crystal, symmetry, system, theory, remark, result, experiment
ordered AlTe0.5Se0.5, "R3m, No. 160", -, DFT-HSE06, -, calculated Eg^dir 2.035 eV, -
Cr2SbBi, "P-6m2, No. 187", -, PET-OMat-S (machine-learned potential), without LO-TO splitting, ω_max(Γ) 229 cm^-1, -
Hf2ZrO6, "P-3m1, No. 164", -, HSE06@PBE, -, calculated Eg^dir 5.634 eV, -
RuB2, "Pmmn, No. 59", "under biaxial strain of +2.4% in the (001) plane, other dimensions fixed", MACE-MPA-0 (machine-learned potential), -, lowest q = 0 optical phonon frequency ν_opt (minus sign if imaginary) 133.1 cm^-1, -
CaS3, "Pmm2, No. 25", -, DFT-PBE, doubtful: it includes the strain energy of another functional's geometry, ΔEf -0.8 eV atom⁻¹, -
LaFe2AsN, "Cmcm, No. 63", under biaxial strain of -1% in the (100) plane, DFT-PBEsol, -, lattice parameter along the a axis 3.862 angstrom; cell parameter along the b axis 10.59 angstrom; c 6.758 angstrom; mass density 8.159 g/cm^3; mean nearest-neighbor separation 2.051 angstrom; minimum first-shell distance around As 2.384 angstrom, "LaFe2AsN (Cmcm): a = 3.799, b = 11.115, c = 7.187 Å (300 K, powder X-ray diffraction, on the paper's own axes)"
W3MoO12, P4, -3.6% biaxial strain in the (100) plane, DFT-PBEsol, doubtful, directionally averaged hole effective mass (harmonic mean) 1.830 mₑ, -
MgZnSn2O6, R3, +2.4% biaxial strain in the (0001) plane, MACE-MPA-0 (machine-learned potential), -, volume 12 Å3/atom, -